## BaAgTeF (space group P4/nmm), Cd substituting for Ag, 25% Cd
PBEsol+D3 results
calculated widest gap in the density of states around E_F: 1.388 eV
calculated occupied-unoccupied gap: 0.000 eV

## beta-MgMoO4 (space group C2/m, No. 12), Au at the Mo position (site 1 of 2), 1 in 4
TASK results
remark: doubtful
calculated widest gap in the density of states around E_F: 1.742 eV
experiment: MgMoO4 (C2/m): optical gap 4.97 eV (the energy at which the edge's Urbach tails converge, from 100 to 500 K, by optical absorption, on a single crystal)

## AgS2 (space group Cc)
vdW-DF2 results
calculated widest gap in the density of states around E_F: 1.483 eV
calculated occupied-unoccupied gap: 1.483 eV

## C (space group Fd-3m)
v2-sregTM results
calculated widest gap in the density of states around E_F: 4.141 eV
calculated occupied-unoccupied gap: 4.141 eV
experiment: band gap 5.47 eV (diamond, 300 K)

## Ca4Sn3GeN8 (space group R-3m, No. 166), neutral He interstitial, 32-atom cell
DD-RSH-CAM results
calculated widest gap in the density of states around E_F: 2.909 eV
calculated occupied-unoccupied gap: 2.909 eV

## In7GaSe7S (space group Pm, No. 6)
HSE06+D3(BJ) results
calculated widest gap in the density of states around E_F: 1.240 eV
calculated occupied-unoccupied gap: 1.240 eV

## MnAlF5 (space group Cmcm, No. 63)
LDA results
calculated widest gap in the density of states around E_F: 2.492 eV
calculated occupied-unoccupied gap: 2.492 eV

## Ba2ZnNAs (space group P21/m)
r²SCAN+D4 results
calculated widest gap in the density of states around E_F: 0.914 eV
calculated occupied-unoccupied gap: 0.914 eV

## Sr3SbBr3 (space group Pm-3m)
PBEsol results
calculated widest gap in the density of states around E_F: 1.401 eV
calculated occupied-unoccupied gap: 1.401 eV

## AgNCO (space group P2_1/m, No. 11)
HISS results
calculated widest gap in the density of states around E_F: 5.163 eV
calculated occupied-unoccupied gap: 5.163 eV

## CaAgAsO4 (space group I-4, No. 82)
GW (G0W0@r²SCAN) results
calculated widest gap in the density of states around E_F: 3.922 eV
calculated occupied-unoccupied gap: 3.922 eV

## lithium niobate-type ZnGeO3, Se at the Ge position, 1 in 8
AM05 results
calculated widest gap in the density of states around E_F: 1.894 eV
calculated occupied-unoccupied gap: 1.894 eV

## Mg2Cd2HgTe5 (space group C2, No. 5), neutral Hg-on-Cd antisite, 30-atom cell
HSE06 results
calculated widest gap in the density of states around E_F: 1.718 eV
calculated occupied-unoccupied gap: 1.718 eV

## delafossite AgAlO2 (space group R-3m, No. 166), Ta at the Ag position, 1 in 7
HSE06 results
remark: doubtful
calculated widest gap in the density of states around E_F: 1.003 eV
experiment: undoped AgAlO2 (3-layer polytype, R-3m): band gap 3.2 eV (powder, diffuse reflectance)

## AlPO4 (space group Cmcm, No. 63), neutral missing O atom (3-fold site), 48-atom cell
HSE06 results
calculated widest gap in the density of states around E_F: 5.794 eV
calculated occupied-unoccupied gap: 5.794 eV
experiment: undoped AlPO4 (phase not stated): optical gap 8.1 eV

## α-cristobalite GeO2 (space group P41212), Pt substituting for Ge, 1 in 8
GW (G0W0@r²SCAN) results
remark: doubtful
calculated widest gap in the density of states around E_F: 2.606 eV
experiment: undoped GeO2 (rutile, P42/mnm): band gap 4.68 eV (10 K, optical absorption)

## ScAl2CNO (space group R-3m, No. 166), As at the O position, 1 in 8
PBEsol results
calculated widest gap in the density of states around E_F: 0.241 eV
calculated occupied-unoccupied gap: 0.000 eV

## Rb2MnCl4 (space group I4/mmm, No. 139), Br at the Cl position (next to 1 Mn), 1 in 16
HSE06 results
calculated widest gap in the density of states around E_F: 5.166 eV
calculated occupied-unoccupied gap: 5.166 eV
net spin magnetisation per cell: 0.000 μ_B
maximum atom-resolved spin moment: 4.593 μ_B

## In2GaAlS6 (space group C2/c, No. 15)
HISS+SOC results
calculated widest gap in the density of states around E_F: 2.892 eV
calculated occupied-unoccupied gap: 2.892 eV

## ZnRhF6 (space group R-3, No. 148), Sb at the Rh position, 1 in 4
r²SCAN+rVV10 results
calculated widest gap in the density of states around E_F: 1.909 eV
calculated occupied-unoccupied gap: 0.000 eV

## ZrSn3S7Se (space group P1, No. 1)
r²SCAN0 results
calculated widest gap in the density of states around E_F: 1.517 eV
calculated occupied-unoccupied gap: 1.517 eV

## Ta2SnO6 (space group C2/c, No. 15), vanadium at the Ta position, 25% V
GW (G0W0@r²SCAN) results
calculated widest gap in the density of states around E_F: 2.778 eV
calculated occupied-unoccupied gap: 2.778 eV

## AlB2N3 (space group P-4m2)
AM05 results
calculated widest gap in the density of states around E_F: 2.166 eV
calculated occupied-unoccupied gap: 2.166 eV

## MgMnC2O6 (space group R-3, No. 148), N at the O position, 1 in 18
B3LYP results
remark: doubtful
calculated widest gap in the density of states around E_F: 2.433 eV